Within the study of adsorption in HSE06 (starting from r2SCAN+rVV10's structures), a (11-1) slab of monoclinic Cs3P2 [C2/c] is found to have an E_ads of CO (HSE06) of -0.90 eV.
cubic Nd63Sr [Fm-3m] was studied in r2SCAN meta-GGA, where its D_calc equals 6.67 g/cm^3, its signed distance to the hull of all other phases (positive above) equals 20 meV/atom and its total DOS at the Fermi energy equals 1.33 per eV per atom.
trigonal Mg2BaO3 [P-3m1] was studied in r2SCAN meta-GGA, where its ΔHf equals -2.58 eV/atom.
tetragonal AlYb2Si2 [P4/mbm] was studied in r2SCAN meta-GGA, where its cell volume per atom equals 19.9 Å³ per atom. Experiment gives AlYb2Si2 (P4/mbm) a volume of 19.34 Å³/atom (diffraction).
monoclinic In4Se3S2 [C2/m] was studied in r2SCAN+rVV10, where its ΔHf equals -0.64 eV/atom.
Within r2SCAN meta-GGA, a dilute solid solution of phosphorus in cubic Ru4Co25 [I-43m] is found to have an enthalpy of solution of P of -0.60 eV, an E_sol(P) at the solubility limit of 0.88 eV and a relaxation volume of the P solute of -1.1 Å^3.
Hf6Zr3N [Cmc21] was studied in r2SCAN+rVV10, where its equilibrium crystal shape (ECS) elongation equals 1.1, its degree of flatness of the equilibrium particle shape equals 1.01, its average surface energy γ_avg of the Wulff particle equals 2.21 J/m2, its formation energy of a 5-nanometer particle equals -0.077 eV/atom and its Wulff shape sphericity Ψ equals 0.97.
Within HSE06 hybrid DFT, Sr2Ga2O5 [Pbca] is found to have a ΔHf of -2.44 eV/atom.
monoclinic AlFe5 [C2/m] (double counting: fixed, kelvin: 600) was studied in r2SCAN+DMFT at 600 K with a fixed double counting, paramagnetic, where its DMFT bandgap Eg in the PM phase equals 0.0 eV, its largest persistent on-site moment along one axis in the paramagnetic DMFT solution equals 2.00 Bohr magnetons and its largest equal-time local moment along one axis in DMFT equals 2.43 Bohr magnetons.
cubic La4Ge3 [I-43d] was studied in r2SCAN+rVV10, where its D_calc equals 6.29 g/cm^3, its signed distance to the hull of all other phases (positive above) equals -47 meV/atom, its cohesive energy equals 5.14 eV/atom and its total DOS at the Fermi energy equals 0.03 per eV per atom.
orthorhombic Ga2SrTe4 [Cccm] was studied in r2SCAN meta-GGA, where its electronic contribution to the dielectric constant from r2SCAN equals 8.13.
Within r2SCAN meta-GGA, orthorhombic NiScGe [Pnma] is found to have a D_calc of 6.34 g/cm^3, a signed distance to the hull of all other phases (positive above) of -59 meV/atom, a cohesive energy of 5.04 eV/atom and a total DOS at the Fermi energy of 0.43 per eV per atom.
The (110) surface of MgCdGe2P4 [I-4] was studied in r2SCAN+rVV10, where its semilocal electron affinity χ = E_vac − EC equals 3.80 eV and its ionisation energy I at the semilocal level equals 5.52 eV.
Within r2SCAN+U, a (01-18) slab of rhombohedral TiMnBa2O6 [R-3m] is found to have an adsorption energy of atomic hydrogen on a surface anion of -2.25 eV.
Within r2SCAN+rVV10, a (001) slab of tetragonal Nb2Se [P4/nmm] is found to have a surface energy σ of 0.27 J/m2.
Within r2SCAN meta-GGA, orthorhombic VPtO4 [Cmmm] is found to have an incompressibility of 266 GPa.